Sc5InN6 in C2/m, (100) surface, 14.3 Å film by HSE03 -> ionisation energy 3.77 eV
tantalum pentoxide (Ta$_{2}$O$_{5}$) in Cmmm, (010)-oriented surface, 19.3 Å thick film by HSE06@PBE -> ionisation energy 6.79 eV
Al5GaAs6 in P31m, (10-10) surface, 18.2 Å film by AM05 -> ionisation energy 5.10 eV
corundum-type gallium oxide, (0001)-oriented surface, 9.0 Å thick film by PBE0@PBE -> ionisation energy 8.63 eV
SnSSe in C2/m, 2D form, 1-layer-thick film by PBE+D3(BJ) -> ionisation energy 6.12 eV
Bi$_{3}$SbTe$_{6}$ in Pm, 2D form, 1-layer-thick film by r2SCAN+rVV10 (remark: doubtful) -> ionisation energy 5.49 eV
beta-silicon nitride, (0001)-oriented surface, 7.3 Å thick film by LDA -> ionisation energy 6.07 eV
AlGaP$_{2}$ in P3m1, (11-20)-oriented surface, 9.6 Å thick film by HSE06@PBE -> ionisation energy 6.07 eV
SnCdSb$_{2}$ in R3m, (11-20)-oriented surface, 9.4 Å thick film by PBE -> ionisation energy 4.54 eV
α-GeSe in Pnma, sheet, 4 layers by r2SCAN -> ionisation energy 4.81 eV [measured: GeSe (orthorhombic layered, Pnma): ionisation energy 5.48 eV (XPS)]
AlGa$_{2}$As$_{3}$ in Imm2, (100)-oriented surface, 10.2 Å thick film by vdW-DF-C09 -> ionisation energy 5.04 eV
SnSi$_{5}$ in Imm2, (010)-oriented surface, film thickness: 17.8 Å, termination: H by LDA -> ionisation energy 4.32 eV
AlYScN$_{3}$ in P3m1, (11-20)-oriented surface, 9.5 Å thick film by r2SCAN -> ionisation energy 3.19 eV
Al$_{2}$In$_{3}$As$_{5}$ in R3m, (11-20)-oriented surface, 8.4 Å thick film by r2SCAN -> ionisation energy 5.35 eV
AlGaPSb in R3m, (11-20)-oriented surface, 8.3 Å thick film by r2SCAN -> ionisation energy 5.24 eV
In$_{4}$O$_{3}$Te$_{3}$ in Cm, (010)-oriented surface, 4.2 Å thick film by LDA -> ionisation energy 5.67 eV